With GLLB-SC, we obtain for Pb2HfGeSi2N8 in Cm a calculated energy band gap of 0.55 eV. Calculations on Hf2MoSi4Ti in Pmmm, #47 with PBE yield a calculated energy band gap of 0.00 eV. Calculations on BiLi2NbO6 in R3, #146 with GW (G0W0@PBEsol) yield a calculated energy band gap of 2.38 eV. Calculations on Hf2Si6Ti in C222, #21 with PBE yield a calculated energy band gap of 0.00 eV. Calculations on ordered Sn0.5Ge0.5Sb2Te4 in Cm, #8 (+1% [001] uniaxial strain) with PBEsol0 (remark: doubtful: the step to a band edge, which was taken from another method's bands, may not hold here) yield a calculated energy band gap of 1.16 eV. With HSE06@PBE, we obtain for ordered Si0.5Ge2.5N4 in Pm, #6 (biaxially strained by +1.5% in the (001) plane) a calculated energy band gap of 3.90 eV. With r²SCAN, we obtain for CuGaO6Sn2 in Pmm2, #25 a calculated energy band gap of 0.00 eV. Calculations on ordered Sn0.5Si0.5O2 in Cmmm, #65 (biaxially strained by +1.5% in the (010) plane) with GW (G0W0@LDA) yield a calculated energy band gap of 3.80 eV. Calculations on ordered Ge0.9Si0.1 in I-4m2, #119 (+3.6% shear deformation between [001] and [100]) with HSE06 yield a calculated energy band gap of 0.48 eV. With PBE, we obtain for NbSi6V2 in C2/m, #12 a calculated energy band gap of 0.00 eV. With HSE06@PBE, we obtain for ClCs2F in R-3m, #166 (biaxially strained by -1.2% in the (0001) plane) a calculated energy band gap of 6.31 eV. With GW (G0W0@PBE), we obtain for cubic aluminum arsenide (+2.4% [001] uniaxial strain, lateral dimensions fixed) a calculated energy band gap of 1.99 eV. In experiments on unstrained AlAs (F-43m), the band gap is 2.16 eV. With GFN1-xTB (tight binding), we obtain for GeSi3 in C2 (-4.5% biaxial strain in the (001) plane, other dimensions held) a calculated energy band gap of 0.00 eV. Calculations on ordered Hf0.75Zr0.25O2 in Pmm2, #25 (biaxially strained by +2.25% in the (100) plane) with PBE0@PBE yield a calculated energy band gap of 7.02 eV. Calculations on ordered Ga0.5Al0.5N in P3m1, #156 (ordered P3m1 structure with 33% unlike-atom pairs) with PBEsol yield a calculated energy band gap of 2.70 eV. Calculations on Ba2O6RuTi in Fm-3m, #225 with HSE06 yield a calculated energy band gap of 0.00 eV. With PBE0, we obtain for ordered Ge0.5Sn0.5O2 in P312, #149 a calculated energy band gap of 5.05 eV. With HSE06@PBE, we obtain for ordered Ba0.5Ca0.5ZrO3 in Cmcm, #63 a calculated energy band gap of 5.30 eV. Calculations on Li2SnMoO6 in R3 with HSE06@PBE yield a calculated energy band gap of 3.80 eV. Calculations on ordered Hf0.75Ti0.25O2 in Pm-3m, #221 with LDA yield a calculated energy band gap of 1.49 eV. Calculations on NaCl-type sodium bromide (+2% [001] uniaxial strain) with WC yield a calculated energy band gap of 3.91 eV. When unstrained NaBr (NaCl structure, Fm-3m) is measured, the band gap is 7.5 eV (approximate value). With HSE06, we obtain for Al4PAs2Sb in Amm2 a calculated energy band gap of 1.43 eV. Calculations on romarchite (tin monoxide) (biaxially strained by +2.4% in the (001) plane) with PBE+D3(BJ) yield a calculated energy band gap of 0.34 eV. Experimentally, unstrained SnO (P4/nmm) has a band gap of 0.7 eV. Calculations on HfO8Si2Sn in I-4m2, #119 with r²SCAN yield a calculated energy band gap of 3.68 eV. With HSE06, we obtain for Sc2InN3 in P-3m1 a calculated energy band gap of 2.15 eV. Calculations on Au4In3Sn in Pmm2, #25 (-1.2% [001] uniaxial strain) with PBE+D3 yield a calculated energy band gap of 0.00 eV. With PBEsol, we obtain for Ti3Pd3Ga2B in Amm2 (on the lattice of Ti3Ni3Ga2B) a calculated energy band gap of 0.00 eV. With HSE06@PBE, we obtain for LiAgP2S6 in C2 (-1% biaxial strain in the (010) plane) a calculated energy band gap of 2.33 eV. With HSE06@PBE, we obtain for InAlSeTe in P3m1 (+1.6% biaxial strain in the (0001) plane) a calculated energy band gap of 0.80 eV. With HSE06@PBE, we obtain for ZB gallium arsenide (biaxially strained by -1.5% in the (001) plane) a calculated energy band gap of 1.33 eV. As measured, unstrained GaAs (F-43m) has a band gap of 1.42 eV (298 K, direct). With PBEsol, we obtain for O5Sc2Zr in Cmc2_1, #36 a calculated energy band gap of 4.40 eV. Calculations on WGeSi in I4mm (+1% biaxial strain in the (001) plane) with revPBE yield a calculated energy band gap of 0.00 eV.